Calculated properties

- Ag$_2$AsCuS$_4$ [Pmn2$_1$]: r²SCAN calculated E$_g$ 0.49 eV
- Ba$_3$HO$_{13}$SrTi$_6$ [Cmmm]: r²SCAN volume 12.5 Å³/atom
- GePt$_3$Sn$_5$ [I$\bar{4}$m2], interstitial H atom (H$_{\mathrm{i}}$): r²SCAN single-atom hydrogen binding energy in the host -0.60 eV, lattice volume expansion due to a single hydrogen interstitial 6.8 Å³, change in total magnetic moment of the cell on adding one H atom 0.00 Bohr magnetons
- Bi$_2$Ga$_2$Sn [I4/mmm]: r2SCAN+rVV10 shear modulus 12 GPa, modulus of elasticity in tension 34 GPa
- Ti2AgGa2Al3 [Pmmm]: r²SCAN ρ$_{calc}$ 5.63 g/cc, cohesive energy per atom 3.94 eV/atom, density of states at the Fermi level 0.348 per eV per atom
- Cs2Hg3C22 [P-1]: r²SCAN volume 14.2 Å³/atom
- LiSb$_2$Sc$_3$Te$_2$ [R$\bar{3}$m]: r²SCAN volume 25.8 Å³/atom
- BiLiSe$_2$ [C2/c]: r2SCAN+rVV10 volume 24.1 Å³/atom
- BiMg$_{16}$O$_{19}$Sc [P2$_1$/m]: r2SCAN+U ρ$_{calc}$ 4.07 g/cc, energy relative to competing phases 33 meV per atom
- Sc$_2$Se [Pnma]: r²SCAN ρ$_{calc}$ 4.56 g/cc, energy relative to competing phases 89 meV per atom, cohesive energy per atom 4.66 eV/atom, density of states at the Fermi level 0.84 per eV per atom
- Ga15RuON15 [Cm]: r²SCAN heat of formation -0.56 eV/atom
- calcite-type indium borate: HSE06 calculated E$_g$ 4.79 eV; vs expt.: band gap 5.4 eV (powder)